EuTiO3 (Pm-3m); MACE-MPA-0 (machine-learned potential); average volume per atom 12.2 Å3/atom [experiment: volume = 11.91 Å³/atom (diffraction)]
Cu2AuAl (Fm-3m), at 7.5 GPa; PET-OMat-S (machine-learned potential); average volume per atom 13.4 Å3/atom
CuPt-ordered In2AsSb (R3m); SevenNet-l3i5 (machine-learned potential); average volume per atom 33.1 Å3/atom
SnGeSe2 (R-3m), -1% biaxial strain in the (0001) plane; PBEsol; average volume per atom 23.5 Å3/atom